First-principles data

## AgRu7 (space group P4/mmm)
LDA results
theoretical E_g: 0.00 eV

## MoZn₂ (space group R-3m, no. 166)
PET-MAD-S 1.6 (machine-learned potential) results
lowest zone-center optical phonon frequency (negative if imaginary): 91.10 1/cm

## tetragonal palladium oxide, ε_[001] = +3%, uniaxial
GGA-PBEsol results
atomic volume: 12.4 Å^3/atom
experiment: unstrained PdO (P42/mmc): volume = 12.23 Å³/atom (diffraction)

## Cd₂MgSe₄Zn (space group P-42m, no. 111)
r²SCAN results
lowest zone-center optical phonon frequency (negative if imaginary): 44.26 1/cm
average lattice thermal conductivity at 300 K: 6.728 W m⁻¹ K⁻¹
κ_ph(300 K) perpendicular to the c axis: 7.103 W m⁻¹ K⁻¹
c-axis phonon thermal conductivity κ_ph at T = 300 K: 5.979 W m⁻¹ K⁻¹
orientation-averaged phonon thermal conductivity at 300 K for isotopically pure material: 6.912 W m⁻¹ K⁻¹